Simulation summary

amorphous Si3N4 with 4.3 NH2 and 4.3 NH per nm², reaction B2H6 → B2H6* (in which its B-H bond parts), 1.16 nm² cell; ωB97M-V//r2SCAN+rVV10 (remark: r2SCAN+rVV10 missed its lab check on barriers; its edge-sharing tetrahedra may be unusually reactive; one patch of a glass that a learned potential made; the slab has a lower form); activation barrier (from the adsorbed state): 0.16 eV; transition-state energy (relative to the separated reactants): -0.27 eV
LiPd (P-6m2); PBEsol; lattice constant a: 2.742 Å; lattice constant c: 4.145 Å [expt.: a = 2.751, c = 4.227 Å (diffraction)]
CuAu-ordered GaAlAs2 (P-4m2), W on Ga's site, an ordered alloy, in the growth that favours it most, with chemical potentials relative to the elements of 0 eV for W and -0.75 eV for Ga; r2SCAN with HSE06 band edges (remark: not checked against measurements); formation energy with Fermi level at valence band top (charge +3): 2.52 eV; formation energy with Fermi level at valence band top (charge +2): 2.03 eV; formation energy with Fermi level at valence band top (charge +1): 1.84 eV; formation energy with Fermi level at valence band top (charge 0): 2.98 eV; formation energy with Fermi level at valence band top (charge -1): 4.71 eV; formation energy with Fermi level in mid gap: 2.77 eV
Al-doped Σ3 (112)[1-10] symmetric tilt grain boundary of fcc Ir, substitutional solute on the Ir site, 2.76 atoms nm⁻²; LAK + Landauer transport (remark: the same calculation in r2SCAN missed its lab check on pure metals' clean boundaries; may not be converged); specific resistance added to the clean boundary's: 0.159 fΩ m²; specific resistance: 0.762 fΩ m²; mean electron reflection probability: 60.0 %; Landauer conductance per area: 0.7873 ×10¹⁵ S/m²